Calculated properties

BiSrO2Cl (Cmmm), pH: 7 by a Pourbaix diagram (r2SCAN+rVV10, with tabulated energies of ions and oxides) => thermodynamic driving force for aqueous decomposition at pH 7 and a potential of 0.7 V 0.26 eV atom⁻¹, fraction of non-O, non-H atoms dissolved or released as gas at pH 7 and 0.7 V 56 %, volume ratio of oxygen-containing solid products to the parent phase at pH 7 and 0.7 V 0.5